First-principles data

Crystal & Symmetry & System & Theory & Remark & Result & lab value \\
\hline
Hf$_3$C$_2$O & #12 & - & G₀W₀@r²SCAN & - & G0W0 electron lifetime at 2 eV 7.9 fs; electron IMFP at 2 eV (G0W0) 4.0 nm; electron IMFP at 5 eV (G0W0) 0.7 nm; quasihole lifetime at 2 eV from one-shot GW 10.2 fs; hot-hole inelastic mean free path λ$_h$ at 2 eV from one-shot GW 5.4 nm & - \\
Cu$_2$Ta$_2$O$_7$ & #2 & - & r²SCAN+U & - & bulk modulus B 84 GPa & - \\
Sr$_{10}$(PO$_4$)$_6$S & #147 & - & r2SCAN & - & volume 14.7 Å^3/atom & volume 14.65 Å³/atom (diffraction) \\
La3Cu3Sb4 & I-43d & - & r2SCAN & - & density 7.52 g/cm³; E$_{compound}$ − E$_{competing}$ phases -5 meV per atom; energy of cohesion 4.32 eV/atom & - \\
Li2BaTe2 & P-3m1 & - & r²SCAN+rVV10 & - & formation energy -1.53 eV/atom & - \\
YSbO$_4$ & #125 & - & r2SCAN & - & formation energy -2.56 eV/atom & - \\
YPtIn(11-21) surface & #189 & - & r2SCAN & - & surface energy γ 1.17 J/m^2 & - \\
CaNb$_2$Ru$_3$ & #123 & - & r2SCAN & - & rms electron velocity at the Fermi level 3.34 10⁵ m/s; ω$_p$ (E ∥ a) 2.29 eV; plasma frequency for light polarized along b 2.29 eV; ω$_p$ (E ∥ c) 2.43 eV & - \\
Ti$_2$CN(1 1 0) surface & #123 & - & r2SCAN & - & work function φ 3.47 eV & - \\
half-Heusler ScPtSb & F-43m & - & HSE06 with spin-orbit coupling & - & E$_{inv}$ (HSE06, negative for inverted bands) 1.12 eV; energy gap E$_g$ from HSE06 with spin-orbit interaction 0.78 eV & - \\
titanium(III) oxyfluoride & #123 & - & r2SCAN & the magnetic order is undecided & maximum on-site magnetic moment 0.22 μB; spontaneous magnetization 0.00 T; Fermi-level spin polarization magnitude 0.00 %; energy by which FM order is favored over the best competing order -2 meV per magnetic atom & - \\
NiRhB & C2/m & (111) surface, no spin & r2SCAN & - & work function φ 5.18 eV & - \\
tetragonal Pr$_2$NiO$_4$ & #139 & - & r²SCAN+U & - & volume 13.2 Å^3/atom & Pr2NiO4 (Cmce): volume 13.16 Å³/atom (diffraction) \\
Zr$_4$Ta$_2$C$_5$ & #12 & - & r2SCAN & - & density 8.83 g/cm³; E$_{compound}$ − E$_{competing}$ phases -1 meV per atom; energy of cohesion 7.90 eV/atom; density of states at the Fermi level 0.25 per eV per atom & - \\
UAlGe2 & P4/mmm & - & revTPSS & - & maximum on-site magnetic moment 1.33 μB; spontaneous magnetization 0.00 T; Fermi-level spin polarization magnitude 0.00 %; energy by which FM order is favored over the best competing order -40 meV per magnetic atom & - \\
YSc$_2$Pd$_3$ & #123 & - & linear response in r²SCAN & - & total EPC strength 0.37 & - \\
CdSb-type zinc monoarsenide & - & - & r2SCAN & - & Debye-averaged speed of sound 3.01 km s⁻¹; maximum speed of sound in any direction 4.93 km s⁻¹; slowest speed of sound in any crystal direction 2.28 km s⁻¹; polycrystalline acoustic impedance 28.1 MRayl; amorphous limit of the lattice thermal conductivity at 300 K from the Cahill model 0.72 W/m·K & - \\
Bi2Al4O9 & Pbam & temperature: 300 & HSE06 & - & κ$_L$ along c at 300 K (HSE06, phonon BTE) 9.52 W/m·K & - \\
NaLaSe$_4$ & #125 & - & perturbation theory (r²SCAN) & - & electronic dielectric constant supplied to AMSET 7.1 & - \\
MgZn$_4$O$_5$ & #8 & - & HSE06 & - & volume 11.9 Å^3/atom & - \\
Ba2TeF2 & I4/mmm & - & r2SCAN & - & modulus of elasticity in shear 21 GPa; E 54 GPa & - \\
Nb$_3$W & #225 & - & the bands' velocities (r²SCAN, with PBEsol's spin-orbit correction) & - & r²SCAN intraband plasma frequency with spin-orbit coupling correction, if any 8.40 eV & - \\
Ba2(O2)F2 & C2/m & - & HSE06 & - & theoretical band gap 5.03 eV & - \\
Sr2PtSi3 & P6/mmm & - & r2SCAN & - & bandwidth of hyperbolic dispersion 0.00 eV; C* 6; CIELAB lightness 67; red–green coordinate a* -6; color coordinate b* 0.0; smallest eigenvalue of the plasma frequency tensor 2.54 eV & - \\
MgCdSi$_2$P$_4$ & #82 & - & a model fitted to full electron-phonon transport (PBEsol, on bands fitted to HSE06's, with spin-orbit coupling) & not converged & optimised power factor S²σ for hole doping (directional mean, model calibrated on full matrix elements) 8.9 μW/(cm K²) & - \\
Bi2CoO6 & P321 & - & r2SCAN & - & second-largest principal plasma energy ħω_p as a fraction of the largest 1; solar absorptance of a flat surface 70 %; visible light transmittance of a film 10 nm thick 55 %; quasi-static Q$_{LSPR}$ (−ε$_1$/ε$_2$) at 633 nm 0.00; 633 nm reflectivity 32 %; 633 nm reflectivity contrast between light polarizations 8 points & - \\
Sc$_2$RhGa & #123 & - & r2SCAN & - & modulus of elasticity in shear 43 GPa; E 113 GPa & - \\
SrLaAl3O7 & P21 & temperature: 300 & Boltzmann equation in PET-MAD, on a structure that the potential relaxed and DFT didn't & - & directionally averaged lattice contribution to the thermal conductivity at 300 K (MLFF + BTE) 2.91 W/m·K; largest eigenvalue of the κ$_l$ tensor at 300 K (MLIP + BTE) 3.24 W/m·K; lowest principal lattice thermal conductivity (LTC) at 300 K from a phonon BTE calculation with a machine learning potential (MLP) 2.70 W/m·K; ratio of κ$_L$ along the most conductive direction to that along the least conductive at 300 K (Boltzmann transport, ML interatomic potential) 1.20; direction-averaged LTC in the isotopically pure limit at 300 K (MLP-based phonon BTE) 2.91 W/m·K; mean ratio of phonon linewidth to phonon frequency at 300 K from the Boltzmann equation with MLIP force constants 2.32 % & - \\
Ti$_2$VO$_5$ & #63 & - & r²SCAN+U & - & formation energy -3.02 eV/atom & - \\
Sn$_3$WO$_6$ & #15 & - & r2SCAN & - & ion-clamped dielectric constant 5.32; lowest zone-center optical phonon frequency 21 cm⁻¹; highest zone-centre vibrational frequency including the LO shift 914 cm⁻¹; average polar-mode frequency ⟨ω⟩ 56 cm⁻¹ & - \\
CrSi2-type tantalum digermanide(10-11) surface & - & - & r2SCAN & - & surface energy γ 1.44 J/m^2 & - \\
perovskite HoVO$_3$ & - & - & r²SCAN+U & - & volume 11.1 Å^3/atom & volume 11.35 Å³/atom (diffraction) \\